Computed values

| Formula | Symmetry | Case | Theory | Volume [Å³ per atom] | experiment |
|---|---|---|---|---|---|
| MgAlB6 | Cmce, #64 | - | DFT-r2SCAN | 9.7 | - |
| NiPd3O4 | Pnnm | - | r2SCAN+U | 12.1 | - |
| GaAl(BO3)2 | R-3, #148 | - | DFT-HSE06 | 8.2 | - |
| In3O2 | R-3m | - | DFT-r2SCAN | 18.0 | - |
| GeAs | P4/m, #83 | NM calculation | DFT-r2SCAN | 33.0 | - |
| PdGa2 | Fm-3m, #225 | - | DFT-r2SCAN | 17.3 | - |
| CaYIr4 | F-43m | - | DFT-r2SCAN | 17.8 | - |
| Nb4N5 | I4/m | - | DFT-r2SCAN | 11.2 | volume = 11.28 Å³/atom (diffraction) |